Computed values

Within WC, VPtS4 [P2/m] is found to have a net magnetization of 0.18 μB per atom. Within r2SCAN meta-GGA, trigonal ordered ZnS0.5Se0.5 [P3m1, #156] ((0001) biaxial strain, ε = +1.5%) is found to have a hole effective mass (harmonic mean over directions) of 0.382 m_e, a strain energy of 3.983 meV per atom and a ⟨σ_∥⟩ (tension positive) of 2.102 GPa. orthorhombic Sb2TiAlO6 [Pmm2, #25] (pressurized to 7.5 GPa) was studied in WC, where its N(E) within ~0.2 eV of E_F equals 0.229 states/eV per atom, its spin polarization around the Fermi energy equals 39.09 % and its maximum local spin moment equals 0.354 μB. monoclinic ordered Ga1.5Al0.5O3 [Cm, #8] ((001) biaxial strain, ε = +0.8%) was studied in DFT (PBEsol), where its volume per atom equals 10.5 Å3/atom. rhombohedral ordered HgS0.8Se0.2 [R3m, #160] was studied in Stillinger-Weber (force field), where its minimum optical phonon frequency ω_min at the Γ point (imaginary modes negative) equals 29.60 cm-1. Within HSEsol, tetragonal PbAl2ZrO6 [P4/mmm, #123] is found to have a calculated E_g (direct) of 3.892 eV. Within WC, rutile MgF2 [P42/mnm] (-4.5% uniaxial strain along [100]) is found to have a minimum optical phonon frequency ω_min at the Γ point (imaginary modes negative) of 73.46 cm-1. Within SevenNet-0 (machine-learned potential), orthorhombic BaTiTe2H2 [Pmm2, #25] is found to have a volume per atom of 20.6 Å3/atom. Within PET-OMat-S (machine-learned potential), trigonal CoZnO2 [P3m1, #156] ((0001) biaxial strain, ε = +1.5%) (remark: not the ground state) is found to have a strain energy of 3.621 meV per atom and a ⟨σ_∥⟩ (tension positive) of 2.979 GPa. K2PdC2 [P-3m1] (-1.5% biaxial strain in the (10-10) plane) was studied in r2SCAN meta-GGA, where its calculated E_gap equals 1.46 eV. Experiment gives K2PdC2 (P-3m1) an optical gap of 2.55 eV (at the absorption edge's inflection point, at an unstated temperature, by diffuse reflectance, on a powder). Within DFT (PBEsol), CoNiCu2 [Pmmm] is found to have a unit-cell parameter a of 2.451 Å, a b of 3.599 Å, a c lattice constant of 4.927 Å, a D_calc of 9.349 g/cm^3 and a mean nearest-neighbor separation of 2.451 Å. Within GW (G₀W₀@PBE), Al2PAs [R3m] is found to have a calculated E_gap of 2.08 eV. Within DFT (PBEsol), quartz (silica) [P3221, #154] is found to have an effective mass of electrons of 0.50 m_e. Experiment gives SiO2 (amorphous) an electron mass of 0.5 m_e (film, tunnelling effective mass, thermally grown thin oxide, Fowler-Nordheim tunnelling). Within DFT-LDA, orthorhombic TaVP2 [Pmm2, #25] (remark: doubtful) is found to have a mean Fermi speed of 2.784 10⁵ m/s. Cd4SSe3 [R3m] was studied in PET-OMat-S (machine-learned potential), where its volume per atom equals 28.9 Å3/atom. RbFePBr [Cc] (+1% uniaxial strain along [001]) was studied in DFT (PBEsol) (remark: doubtful), where its first-shell Rb bond distance (max.) equals 3.894 Å and its mean lateral strain ε_lat equals -0.396 %. Within DFT (PBEsol), L11 NiCu [R-3m, #166] (pressurized to 4.5 GPa) (remark: without LO-TO splitting) is found to have an ω_max(Γ) of 312 cm-1. Within DFT (PBEsol), rhombohedral ScIn2AlO6 [R3, #146] ([1-100] axis strained uniaxially by +3%) (remark: doubtful: the differences between the cells may be largely numerical noise or rounding) is found to have a hole effective mass (harmonic mean over directions) of 2.747 m_e. Within GFN1-xTB (tight binding), monoclinic AlIn2Ga3N6 [Cm, #8] ([100] axis strained uniaxially by +1.5%) is found to have a strain energy of 1.133 meV per atom and a uniaxial tensile stress (negative in compression) of 1.706 GPa. An atomically thin sheet of tantalum diselenide (TaSe2) (-2% in-plane uniaxial strain perpendicular to the shortest lattice vector) was studied in WC, where its N(E) within ~0.2 eV of E_F equals 0.793 states/eV per atom, its strain energy equals 3.867 meV per atom and its uniaxial membrane stress (negative in compression) equals -1.810 N/m. SnGe2Si3N8 [Pm] (-1.2% biaxial strain in the (010) plane) was studied in HSE06@PBE, where its calculated E_g (direct) equals 3.878 eV. Within revPBE+D3(BJ), wurtzite H4NF (remark: doubtful) is found to have a hole effective mass (harmonic mean over directions) of 6.668 m_e. SnGeO4 [Cmmm] (at 5 GPa) was studied in DFT (PBEsol), where its unit-cell parameter a equals 6.402 Å, its b equals 6.499 Å, its c lattice constant equals 3.040 Å, its D_calc equals 6.704 g/cm^3, its mean nearest-neighbor separation equals 1.917 Å and its minimum first-shell distance around Ge equals 1.873 Å. Within PBE+D3, trigonal ordered InTe0.25Se0.25S0.5 [P3m1, #156] is found to have a volume per atom of 29.9 Å3/atom. monoclinic AgAu2VO4 [C2/c, #15] was studied in PBE+U, where its volume per atom equals 17.1 Å3/atom. trigonal ordered Cd0.25Zn0.75Te [P3m1, #156] was studied in DFT (PBEsol) (remark: doubtful), where its mean high-frequency relative permittivity equals 8.996 and its polarization-averaged long-wavelength refractive index equals 2.999. rhombohedral La2PbHfO6 [R-3, #148] ((0001) biaxial strain, ε = +1.5%) was studied in DFT (PBE), where its volume per atom equals 16.9 Å3/atom. Within revPBE, trigonal B4Al2N5P [P3m1, #156] is found to have a calculated E_gap of 0.00 eV. rhombohedral Ba4PdO6 [R-3c, #167] ((10-10) biaxial strain, ε = +1.6%) was studied in MACE-MPA-0 (machine-learned potential), where its strain energy equals 3.453 meV per atom and its ⟨σ_∥⟩ (tension positive) equals 1.830 GPa. Within r2SCAN meta-GGA, orthorhombic As3N5 [Imm2, #44] is found to have a volume per atom of 11.4 Å3/atom. orthorhombic Ni2Ag3Cu2Ga [Pmmm, #47] (pressurized to 3 GPa) was studied in WC, where its density of states at the Fermi level equals 0.301 states/eV per atom. Within HSE06@PBE, monoclinic ordered Ge0.5Si2.5N4 [Pm, #6] ((010) biaxial strain, ε = -0.5%) is found to have a calculated E_gap of 5.57 eV.